First-principles data

According to PBE+D3(BJ), MoSTe (space group P63mc) has a calculated largest eigenvalue gap in the neighborhood of the Fermi level of 0.368 eV and a calculated occupied-unoccupied gap of 0.368 eV. According to revPBE, ordered Ge0.5Sn0.5O2 (space group P21/c) has a calculated bandgap energy of 0.58 eV. According to SevenNet-l3i5 (machine-learned potential), the (001) facet of PtGe2 (space group Pnnm) (thickness t = 11.7 Å) has a surface energy γ of 0.87 J/m^2. According to MEAM (force field), the (100) facet of FeNi (space group Pmmn) (thickness t = 6.3 Å) has a surface energy γ of 2.21 J/m^2. According to r²SCAN+rVV10, SiS2 (space group P21/c) has an electron effective mass of 0.56 m0. According to DFT-r2SCAN, the (100) surface of β-GaAlO3 (space group C2/m) (6.0 Å film) has a surface energy γ of 0.59 J/m^2. According to DFT-PBEsol, a neutral beryllium monovacancy (site 4 of 5) in Be5O4S (space group R3m) (40-atom host supercell) (remark: doubtful: the moment doesn't fit the electron count, so bands are partly filled on this k-mesh) has a calculated largest eigenvalue gap in the neighborhood of the Fermi level of 1.386 eV and a calculated occupied-unoccupied gap of 0.000 eV. At the DFT-PBE level, a neutral hafnium interstitial in monoclinic HfO2 (supercell size: 24 atoms, chemical potential limit: Hf-rich) (remark: doubtful) shows an E_form of 5.71 eV. At the DFT-r2SCAN level, a boron-for-nitrogen substitution (site 1 of 3) in ordered Zr0.2Ti0.8N (space group R-3m) (1 in every 20 substituted) shows a ΔE_sub of 2.50 eV. According to DFT-PBEsol, NbZr2N3 (space group P-3m1) has a mean atomic volume of 11.3 Å³/atom. According to PET-OMAD-S (machine-learned potential), Ga2PN (space group P-4m2) has a ΔE_mix vs. F-43m GaP and F-43m GaN of 212.6 meV per atom. At the DFT-r2SCAN level, an antimony-for-tungsten substitution (site 2 of 2) in MoW2NbSe8 (space group P3m1) (1 in every 8 substituted) (remark: doubtful: it includes the strain energy of another functional's geometry) shows a ΔE_sub of 4.40 eV. According to vdW-DF-C09, Al2In4P3Sb3 (space group P3m1) has a calculated occupied-unoccupied gap of 0.000 eV. At the r²SCAN+rVV10 level, a 2D slab of CuSe (space group Pmmn) (3-layer slab) shows a work function φ of 5.14 eV. At the DFT-PBEsol level, ordered Sb2Se1.5Te1.5 (space group C2/m) shows a minimum nearest-neighbour distance of 2.789 Å. At the DFT-PBEsol level, a copper-for-cobalt substitution (next to 8 Co and 4 Ta) in ordered Ta0.5Nb0.5Co3 (space group P4/mmm) (16.7% Cu doping) shows a net spin magnetization integrated over the cell of 0.787 μ_B and a maximum local spin moment of 0.361 μ_B. At the DFT-PBE level, a 2D slab of NbSe2 shows a work function φ of 5.59 eV. At the PBE+D3(BJ) level, a sheet of InGaS2 (space group R3m) (1 layer) shows a calculated smallest valence-to-conduction band gap at the same k-point of 2.120 eV. At the MACE-MPA-0 (machine-learned potential) level, SnZnO3 (space group C2/m) shows a mean atomic volume of 13.2 Å³/atom. According to DFT-PBE, SiGe2C2 (space group Cm) has a formation enthalpy of 0.76 eV atom⁻¹. At the DFT-PBE level, Sb substituting for Si in WGeSi (space group I4mm) (1 in 9) shows a ΔE_sub of 2.08 eV. At the DFT-PBE level, BiNaSSe (space group Pmn21) (remark: doubtful) shows a directional harmonic mean hole mass ⟨1/mh*⟩⁻¹ of 0.617 m0. According to DFT-r2SCAN, a neutral oxygen monovacancy (site 1 of 4) in ordered Sn0.75Ge0.25O2 (space group P2/m) (24-atom simulation cell, with respect to the elemental phases) (remark: doubtful: it includes the strain energy of another functional's geometry) has an E_form of 4.71 eV. At the TPSS level, MgCa3O4 (space group Pm-3m) (remark: doubtful: it includes the strain energy of another functional's geometry) shows a ΔE_mix vs. Fm-3m CaO and Fm-3m MgO of 107.3 meV per atom. Measurements on NbAs2 (C2/m) find a = 9.356, b = 3.383, c = 7.797 Å (powder X-ray diffraction, on the paper's own axes) and a density of 7.41 g/cm³ (monoclinic). At the DFT (LDA) level, NbAs2 (space group C2/m) shows an a of 9.271 Å, a length of lattice vector b of 3.341 Å, a c-axis length of 7.715 Å, a density of 7.745 g cm⁻³, an average nearest-neighbor distance of 2.578 Å and a lattice parameter β (conventional cell) of 119.4 degrees. According to DFT-r2SCAN, a neutral titanium monovacancy (site 1 of 2) in Ti2Zr2HfN5 (space group Cm) (30-atom host supercell) has a mean outward relaxation of the nearest neighbours around the defect of 0.128 Å and a greatest distance moved by any host atom of 0.165 Å. At the DFT (LDA) level, a 2D slab of ordered Cd0.5Zn0.5Cl2 (space group C2/m) (1-layer slab) shows a VBM depth below vacuum of 8.06 eV. According to PET-OMat-S+D3(BJ) (machine-learned potential), the (11-20) facet of Al2InN3 (space group P3m1) (thickness t = 4.9 Å) has a surface energy γ of 2.06 J/m^2. When bulk BiSbSe2Te (alloy, R-3m) is measured, the band gap is 0.26 eV (5 K, onset of infrared transmittance). At the r²SCAN+D3(BJ) level, a 2D slab of BiSbSe2Te (space group R3m) (1-layer slab) shows a calculated bandgap energy of 1.15 eV. At the HSE03 level, the (11-20) facet of ZnGaScO4 (space group R3m) (thickness t = 6.5 Å) shows a calculated smallest valence-to-conduction band gap at the same k-point of 4.158 eV. According to AM05, TiLiO2 (space group P4/mmm) has an electronic DOS in a window of about ±0.2 eV centered on the Fermi energy of 0.287 states/eV per atom and a Fermi-surface average of vF of 5.442 10⁵ m/s. According to PET-OMAD-S (machine-learned potential), SnPbCs2BrCl5 (space group P4/mmm) (remark: doubtful: the cell and its end members may not have kept one structure) has a ΔE_mix vs. P4/mmm Cs2PbSnBr6 and P4/mmm Cs2PbSnCl6 of 0.809 meV per atom.